First-principles data

At the GGA-PBEsol level, Lu2Cr2C3 in C2/m (-0.8% biaxial strain in the (100) plane) shows an average volume per atom of 12 Å^3/atom.
According to SevenNet-0 (machine-learned potential), coesite (SiO2) (-1% equibiaxial strain in (100)) has an average volume per atom of 12 Å^3/atom. In experiments on unstrained SiO2 (C2/c), the volume is 11.45 Å³/atom (diffraction).
According to r²SCAN+rVV10, SiSbTe3 in Cm (Cm chemical order, 33% hetero-pairs) has an average volume per atom of 29 Å^3/atom.
At the DFT-LDA level, K2NiCl5 in I4mm shows an average volume per atom of 24 Å^3/atom.
According to MACE-MPA-0 (machine-learned potential), GaNiMgO4 in Imma (+0.5% equibiaxial strain in (100)) has an average volume per atom of 10 Å^3/atom.
At the r²SCAN level, Zr5BSn3 in P6_3/mcm (uniaxial [1-100] strain of +1%) shows an average volume per atom of 21 Å^3/atom.
According to HSE, CdMg2S2Te in Cmc2_1 (+1.5% equibiaxial strain in (001)) has an average volume per atom of 27 Å^3/atom.
At the DFT-LDA level, L12 TiPd3 in Pm-3m (-1% biaxial strain in the (111) plane) shows an average volume per atom of 14 Å^3/atom. Experimentally, unstrained TiPd3 (Pm-3m) has a volume of 13.94 Å³/atom (diffraction).
At the r²SCAN level, WTeO6 in Cmmm (-0.8% equibiaxial strain in (100)) shows an average volume per atom of 14 Å^3/atom.
According to SCAN+rVV10, TiSn2Se6 in P-31m has an average volume per atom of 25 Å^3/atom.
At the optPBE-vdW level, AgCu3Au3In in P-6m2 (at 9 GPa) shows an average volume per atom of 16 Å^3/atom.
At the PET-MAD-S 1.6 (machine-learned potential) level, SnIn2PbO6 in R-3 shows an average volume per atom of 16 Å^3/atom.
According to HSE06+D3, Sb4S3Se2Te in P3m1 (uniaxial [1-100] strain of -1.5%) has an average volume per atom of 27 Å^3/atom.
At the r²SCAN level, TiLa3O4Cl5 in Pnma (-3% equibiaxial strain in (100)) shows an average volume per atom of 19 Å^3/atom.
At the r²SCAN+rVV10 level, Al3MoRu2 in P4/mmm shows an average volume per atom of 14 Å^3/atom.
At the vdW-DF-cx level, Sc3GaN3As in P3m1 shows an average volume per atom of 16 Å^3/atom.
At the vdW-DF2 level, NaAlSiTe4 in I-4 shows an average volume per atom of 38 Å^3/atom.
At the DFT-LDA level, Au in P6/mmm shows an average volume per atom of 18 Å^3/atom. Experiment gives Au (Fm-3m) a volume of 16.96 Å³/atom (diffraction).
According to r²SCAN, GaRh6Zr in P4/mmm has an average volume per atom of 15 Å^3/atom.
According to PET-OMat-S (machine-learned potential), In3PdIrHf3 in P-6 (-2% equibiaxial strain in (11-20)) has an average volume per atom of 20 Å^3/atom.
According to GGA-PBEsol, GaCo2Ir2Mn2Si in P-4m2 (-0.75% equibiaxial strain in (001)) has an average volume per atom of 12 Å^3/atom.
According to HSE, Zn4Au5Ge in P4/mmm has an average volume per atom of 16 Å^3/atom.
At the r²SCAN level, L12 PtFe3 in Pm-3m shows an average volume per atom of 13 Å^3/atom. As measured, it has a volume of 12.97 Å³/atom (diffraction).
According to GGA-PBEsol, Pb2TiLiO6 in R3 (uniaxial [1-100] strain of -3%) has an average volume per atom of 12 Å^3/atom.
According to r²SCAN+D3(BJ), SiBr4 in I-43m (external pressure of 1 GPa) has an average volume per atom of 34 Å^3/atom. Experiment gives SiBr4 (P21/c) at ambient pressure a volume of 33.91 Å³/atom (147 K, diffraction).
At the rVV10 level, C24H18N6 in P-1 shows an average volume per atom of 10 Å^3/atom. Experiment gives it a volume of 10.20 Å³/atom (298 K, diffraction).
At the HSE level, Ti3Co2Ge4 in C2/m shows an average volume per atom of 14 Å^3/atom.
According to GGA-PBEsol, VTiHf2O8 in Pmm2 (external pressure of 4.5 GPa) has an average volume per atom of 12 Å^3/atom.
According to DFT-LDA, Ga2PAs in Cm has an average volume per atom of 21 Å^3/atom.
According to PET-OMat-S (machine-learned potential), Hg2Cd4SeTe5 in Cm (external pressure of 2 GPa) has an average volume per atom of 34 Å^3/atom.
At the r²SCAN level, GaIn5P6 in P3m1 (+1% equibiaxial strain in (0001)) shows an average volume per atom of 25 Å^3/atom.
According to GGA-PBEsol, BiPbAg4 in F-43m has an average volume per atom of 21 Å^3/atom.